Simulation summary

1. Ga7CuBa2 (P4mm, tetragonal), neutral Ba interstitial, 30-atom host supercell, chemical potentials taken from the elemental phases: DFT-PBEsol (remark: doubtful) formation enthalpy 3.85 eV
2. ZnGeTe (P3m1, trigonal): DFT (LDA) V/N 21.5 Å³ per atom
3. Mg3S2Se(100) surface (Immm, orthorhombic), 7.4 Å thick film: HSE12s electron affinity (EA) 3.26 eV
4. V2MgO4 (Imma, orthorhombic), Al on the Mg site, on 1 of 4 sublattice sites: DFT-r2SCAN electronic DOS in a window of about ±0.4 eV centered on the Fermi energy 0.273 states/eV per atom, spin polarization ratio near the Fermi energy 99.99 %, net spin magnetic moment per cell 17 Bohr magnetons, maximum local spin moment 1.867 Bohr magnetons
5. HoNaRb2F6 (Fm-3m, cubic): DFT-HSE06 (remark: doubtful) computed widest gap in the density of states around E_F 7.375 eV, computed E_LUMO − E_HOMO 7.375 eV
6. Cu2BaO2 (I4_1/amd, tetragonal), Re on the Cu site, on 1 of 12 sublattice sites: DSH computed widest gap in the density of states around E_F 2.119 eV, computed E_LUMO − E_HOMO 2.119 eV
7. SnGaZnSb3 (Imm2, orthorhombic), neutral Sb vacancy (next to 2 Sn and 2 Zn), 30-atom host supercell, chemical potentials taken from the elemental phases: DFT-PBEsol formation enthalpy 1.07 eV
8. Ni6Ge2Si (P-62m, hexagonal): HSEsol electronic DOS in a window of about ±0.4 eV centered on the Fermi energy 0.236 states/eV per atom
9. hexagonal InGaO3 (P63/mmc), Be substituting for In, 1 in 6: DFT-r2SCAN net spin magnetic moment per cell 1 Bohr magnetons, maximum local spin moment 0.265 Bohr magnetons
10. WTaN2(110) surface (Cmc2_1, orthorhombic), 4.1 Å thick film: DFT-HSE06 computed energy band gap 0.00 eV
11. Sc2HfLa6 (Immm, orthorhombic): DFT-HSE06 computed energy band gap 0.00 eV
12. In3Ir (Cmcm, orthorhombic): PET-OMAD-S (machine-learned potential) compression modulus 97 GPa
13. W2TiZr3Si4 (Amm2, orthorhombic): DFT-PBEsol formation energy -0.77 eV atom⁻¹
14. dirubidium tetrachlorochromate (I4/mmm, tetragonal): TM electronic DOS in a window of about ±0.2 eV centered on the Fermi energy 0.129 states/eV per atom, spin polarization ratio near the Fermi energy 100 %, maximum local spin moment 3.714 Bohr magnetons [experiment: ordered moment = 3.8 μB (K2NiF4 type, for Cr, 4.3 K, neutron scattering)]
15. Ni4CoFe(110) surface (Pmm2, orthorhombic), 8.0 Å thick film: DFT-r2SCAN magnetization M 1.29 μ_B/atom
16. Ga3In5As8 (Pm, monoclinic), neutral As vacancy (site 5 of 8), 32-atom host supercell: r²SCAN50 (remark: doubtful) net spin magnetic moment per cell 0.250 Bohr magnetons, maximum local spin moment 0.051 Bohr magnetons
17. Cd2IrSr2 (C2/m, monoclinic): MACE-MPA-0 (machine-learned potential) formation energy -0.27 eV atom⁻¹
18. AgBa2 (P-3m1, trigonal), Cd on the Ag site, on 1 of 9 sublattice sites: DFT-r2SCAN lattice parameter a 4.855 Å, cell length c 7.823 Å, avg. dopant–NN distance (6 neighbors) 3.446 Å, change in cell volume per atom 1.245 %
19. GaIn3Se2S2 (P3m1, trigonal): HSE06+D3(BJ) computed widest gap in the density of states around E_F 1.415 eV, computed E_LUMO − E_HOMO 1.415 eV
20. Lu2Au2In (P4/mbm), (100) surface, 7.7 Å film: DFT-r2SCAN WF 3.74 eV
21. MoSSe (P3m1, trigonal), Bi on the Se site (site 3 of 3), on 1 of 12 sublattice sites: DFT (LDA) (remark: doubtful) net spin magnetic moment per cell 0.237 Bohr magnetons, maximum local spin moment 0.044 Bohr magnetons
22. calcium tungsten oxide (P2/c, monoclinic): DFT-r2SCAN V/N 12.7 Å³ per atom [experiment: CaWO4 (I41/a): volume = 13.02 Å³/atom (298 K, diffraction)]
23. WZrGe (Pnma, orthorhombic): DFT-HSE06 (remark: doubtful: it includes the strain energy of another functional's geometry) formation energy -0.57 eV atom⁻¹
24. CoAl4 (I4/mmm), neutral Al vacancy (13-fold site), 25-atom cell, Co-rich: MACE-MPA-0 (machine-learned potential) formation enthalpy 1.59 eV